DFT results

[LDA] wurtzite CdO (space group P63mc), +4.5% biaxial strain in the (10-10) plane (remark: without LO-TO splitting): top zone-centre optical mode = 456 cm⁻¹; vs experimental value: unstrained CdO (rocksalt, Fm-3m): highest zone-centre phonon 262 cm⁻¹ (infrared measurements)
[HSE06] Cs₂KInBr₄ (space group P2/m), under 4.5 GPa pressure: theoretical energy band gap = 3.5 eV
[vdW-DF-cx] CaAu2In (space group P4/mmm): theoretical energy band gap = 0.0 eV
[PBEsol] RbFeO6Cl (space group P312): stiffness matrix element C44 = 14.92 GPa, largest atomic spin magnetic moment = 1.569 μ_B, ν_VRH = 0.292, longitudinal wave velocity of the polycrystalline aggregate = 5.462 km/s, aggregate shear-wave velocity V_S = 2.963 km/s, Debye temperature Θ_D from the average sound velocity = 413.8 K